1. ZnSnN2 [R-3m]: optB88-vdW formation energy 0.02 eV/atom
2. As2Sb2Se3Te3 [Cm, monoclinic]: PBEsol+D3(BJ) (remark: doubtful: it includes the strain energy of another functional's geometry) formation energy -0.07 eV/atom
3. NiMn5O8 [P1, triclinic]: PBE+U formation energy -1.89 eV/atom
4. Al6W2Nb [C222, orthorhombic]: PET-MAD-S 1.6 (machine-learned potential) formation energy -0.10 eV/atom
5. Co3Tm2Si5 [Ibam, orthorhombic]: DFT (PBE) formation energy -0.77 eV/atom
6. CuTi [P-6m2, hexagonal]: RPBE formation energy 0.12 eV/atom; vs observed: CuTi (P4/nmm): formation enthalpy -22.2 kJ/mol (powder, calorimetry)
7. Sr2NbGaO6 [Fm-3m]: MACE-MPA-0 (machine-learned potential) formation energy -2.80 eV/atom
8. Co3PdSi4 [R3]: DFT-LDA formation energy -0.63 eV/atom
9. Ca4Cu2PbBi [R-3m]: DFT-LDA (remark: doubtful: it includes the strain energy of another functional's geometry) formation energy -0.41 eV/atom
10. AuK5PSb [P63mc, hexagonal]: PET-MAD-S 1.6+D3(BJ) (machine-learned potential) formation energy -0.56 eV/atom
11. SnPb3C2 [P-3m1, trigonal]: DFT (r2SCAN) formation energy 0.87 eV/atom
12. Sn4SSeTe2 [C2/m, monoclinic]: DFT-LDA formation energy -0.36 eV/atom